N2SiZn (space group R-3m, No. 166) by PET-OMat-S (machine-learned potential) (remark: without LO-TO splitting) => highest zone-center phonon frequency 710 cm-1
GeNi2Ru2Si3Sr2 (space group C2, No. 5), (001) plane strained biaxially by +1.5% by GGA-PBEsol (remark: without LO-TO splitting) => highest zone-center phonon frequency 405 cm-1
O5Ta2 (space group Fdd2, No. 43), lattice fixed to that of V2O5 by GGA-PBEsol (remark: without LO-TO splitting) => highest zone-center phonon frequency 878 cm-1
Se2Si (space group P3_221, No. 154) by GGA-PBEsol (remark: without LO-TO splitting) => highest zone-center phonon frequency 428 cm-1; vs observed: Se2Si (bulk chain structure of edge-sharing tetrahedra, Ibam): highest zone-centre phonon 515 cm⁻¹ (Raman)